First-principles data

In the lab, TiSe (Pnma) shows a = 6.462, b = 3.494, c = 6.222 Å (X-ray diffraction, on the paper's own axes). When TiSe (titanium monoselenide) (Pnma) is calculated with PBE, the unit-cell parameter a is 6.476 Å, the unit-cell edge length b is 3.471 Å and the cell parameter along the c axis is 6.267 Å.
We ran MACE-MPA-0 (machine-learned potential) on a Sb(Sn) center in SnSi₇ (P-43m) (1 out of 4) and found that its substitutional energy is 0.15 eV.
When a Cu(Zn) center in MgZnSiO₄ (Imma) (1 out of 4) is calculated with PBEsol, the unit-cell parameter a is 5.691 Å, the unit-cell edge length b is 5.807 Å, the cell parameter along the c axis is 8.082 Å, the mean distance between the dopant and its 6 nearest neighbours is 2.090 Å and the volume change per atom is -0.193 %.
We ran PBEsol on a NaInTe₂(101) slab (I4/mcm) (10.8 Å thick layer) and found that its valence band maximum below the vacuum level is 4.94 eV.
We ran PBEsol on a N(O) center (site 3 of 5) in Sc₂GeSiO₇ (Cm) (x_N = 14.3%) and found that its calculated widest gap in the density of states around E_F is 2.647 eV and its calculated electronic gap between occupied and empty levels is 0.465 eV.
We ran r²SCAN on a neutral Si vacancy (next to 4 Co, 3 Ni and 6 Si) in CoNiSi2 (P21) (32-atom cell, from the pure elements) (remark: doubtful: it includes the strain energy of another functional's geometry) and found that its E_form is 0.67 eV.
We ran PBEsol on Ga₄Al₄P₃As₅ (Pm) and found that its calculated widest gap in the density of states around E_F is 1.016 eV and its calculated electronic gap between occupied and empty levels is 1.016 eV.
We ran PBE on an isolated sheet of HfSTe (remark: doubtful: the k-mesh, or the interpolation on it, may be too coarse) and found that its unit-cell parameter a is 3.779 Å, its mean nearest-neighbor separation is 2.667 Å, its thickness between the outermost atoms is 3.236 Å and its mean separation ⟨d⟩ between tellurium and its 3 closest neighbors is 2.908 Å.
We ran r²SCAN on a Nb(Hf) center in FeB-type hafnium monosilicide (x_Nb = 12.5%) and found that its N(E) within ~0.4 eV of E_F is 0.291 states/eV per atom.
When a Bi(Si) center (next to 5 Ge and 5 W) in WGeSi (Cm) (1 out of 12) is calculated with r²SCAN, the unit-cell parameter a is 8.716 Å, the unit-cell edge length b is 3.294 Å, the cell parameter along the c axis is 12.78 Å, the mean distance between the dopant and its 10 nearest neighbours is 2.802 Å and the volume change per atom is 2.799 %.
We ran MACE-MPA-0 (machine-learned potential) on Ca₂TiNbO₆ (P4/mmm) and found that its highest zone-center phonon frequency of the computed cell is 610.9 1/cm.
When GaScAl₂N₄ (Pm) is calculated with PBE, the atomic volume is 11.8 Å³/atom.